First-principles data

formula, symmetry, system, method, remark, result, experiment
inverse spinel magnesium gallium oxide, Imma, -, GLLB-SC, -, electron effective mass 0.32 m_0, -
hexagonal Co₆MoNb, P6̄m2, [0001] axis strained uniaxially by -1.5%, LDA (VWN), doubtful, magnetization M 0.00 μ_B/atom, -
Al6PAs2Sb3, P3m1, +1.5% biaxial strain in the (0001) plane, DFT (LDA), -, electron effective mass 0.23 m_0, -
trigonal In₂YN₃, P3̄m1, in the unit cell of YSc₂N₃, DFT (PBE), -, lowest zone-center optical phonon frequency (negative if imaginary) 108.2 cm-1, -
Bi3InGa2N6, P3m1, -, DFT (PBEsol), -, DOS within ~0.4 eV of E_F 0.239 states/eV per atom, -
cubic Laves phase Ir₂Th, -, -, SevenNet-0 (machine-learned potential), -, E_f -0.85 eV/atom, "formation enthalpy -234 kJ/mol (give or take 0.035, by high-temperature direct synthesis calorimetry)"
hcp palladium, P6₃/mmc, -, DFT (r2SCAN), -, average volume per atom 15.1 A^3/atom, Pd (Fm-3m): volume 14.75 Å³/atom (diffraction)
Mo3WSe8, -, sheet, HSEsol, doubtful: the gap is so narrow that the bands may be crossed or inverted, computed lowest direct bandgap 0.071 eV, -
TiTaTe4, P-3m1, -4.5% uniaxial strain along [11-20], PBE+D3(BJ), -, cell length a 3.652 Å; c lattice constant 13.18 Å; density 8.307 g cm⁻³; mean nearest-neighbor separation 2.749 Å; minimum first-shell distance around Te 2.723 Å; maximum distance from Te to its first-shell neighbors 2.793 Å, -
t-elemental selenium, -, -, PBE+D3(BJ), -, computed bandgap 0.42 eV, band gap 1.77 eV (hexagonal)
tetragonal PdCs₂I₆, I4/mmm, under biaxial strain of +1% in the (001) plane, WC, -, strain energy 0.721 meV/atom; direction-averaged in-plane stress σ_ip (positive for tension) 0.318 GPa, -
trigonal AlSc₄BN₆, P3m1, -, PET-MAD-S 1.6 (machine-learned potential), without LO-TO splitting, top zone-centre optical mode 1209 cm-1, -
tetragonal NiSr₂TeO₆, I4/m, -, r2SCAN+rVV10, not the ground state, magnetization M 0.20 μ_B/atom, -
hexagonal PdMg₂, P6₂22, -, DFT (PBEsol), -, average volume per atom 18.7 A^3/atom, -
In2GaAlO6, Cm, -, HSE06@PBE, -, computed lowest direct bandgap 3.562 eV, -
orthorhombic GaInPSb, Pmn2₁, -, DFT (PBEsol), doubtful, DOS within ~0.2 eV of E_F 0.042 states/eV per atom, -
monoclinic ZnPtZr₄, C2/m, -, PET-OMat-S (machine-learned potential), -, bulk modulus B 111 GPa, -
MgCl₂ (anhydrous magnesium chloride), -, "2D sheet, in the unit cell of MgBr₂", PET-OMat-S+D3(BJ) (machine-learned potential), -, lowest zone-center optical phonon frequency (negative if imaginary) 144.9 cm-1, -
tetragonal LaMg₇, P4/mmm, -, DFT (PBEsol), without LO-TO splitting, top zone-centre optical mode 239 cm-1, -
hexagonal Bi₄Cr₈Ba₃, P6₃mc, -, DFT (PBE), -, cell length a 10.25 Å; c lattice constant 8.149 Å, -
PtCo3Si4, Amm2, "+1.5% biaxial strain in the (010) plane, other dimensions held", DFT (PBEsol), -, mean nearest-neighbor separation 2.359 Å; minimum first-shell distance around Co 2.324 Å; maximum distance from Co to its first-shell neighbors 2.914 Å, -
monoclinic Ge₂SiC, Cm, [001] axis strained uniaxially by +4.5%, DFT (r2SCAN), -, DOS within ~0.2 eV of E_F 0.101 states/eV per atom; strain energy 20.50 meV/atom; uniaxial stress (tension positive) 8.336 GPa, -
cubic PdSb₂ (palladium diantimonide), Pa3̄, -, CHGNet 0.3.0 (machine-learned potential), -, average volume per atom 23.6 A^3/atom, volume 22.45 Å³/atom (diffraction)
hexagonal diplatinum silicide, -, under biaxial strain of -2.4% in the (0001) plane, DFT (PBEsol), -, DOS within ~0.2 eV of E_F 0.207 states/eV per atom; strain energy 11.08 meV/atom; direction-averaged in-plane stress σ_ip (positive for tension) -5.576 GPa, -
trigonal Cd₂SnSeTe₂, P3̄m1, -, PET-OMat-S (machine-learned potential), -, average volume per atom 28.3 A^3/atom, -
rhombohedral Fe₅Mn₂, R3̄m, -, DFT (r2SCAN), doubtful, computed bandgap 0.00 eV, -
hexagonal CdZn₃Te₄, P6₃mc, -, DFT (r2SCAN), -, E_f -0.55 eV/atom, -
orthorhombic PbWSi₂O₈, Pmmm, -, DFT (PBE), -, E_f -1.64 eV/atom, -
tetragonal CdBrI, P4̄m2, -, PET-OMAD-S+D3(BJ) (machine-learned potential), -, Voigt–Reuss–Hill shear modulus 6.93 GPa; aggregate Young's modulus Y (VRH) 18.55 GPa; elastic tensor component C11 36.69 GPa; elastic tensor component C12 10.24 GPa; elastic tensor component C13 16.35 GPa; elastic tensor component C33 19.29 GPa, -
parkerite-type Bi₂Pd₃Se₂, -, under biaxial strain of -1% in the (100) plane, DFT (PBE), -, average volume per atom 22.5 A^3/atom, -
orthorhombic ZnBe₃O₄, Amm2, "+2.25% strain along [010], no Poisson relaxation", DFT (PBE), without LO-TO splitting, top zone-centre optical mode 864 cm-1, -
trigonal Ga₃InSe₄, P3m1, -, PBE+D3(BJ), -, electron effective mass 0.09 m_0, -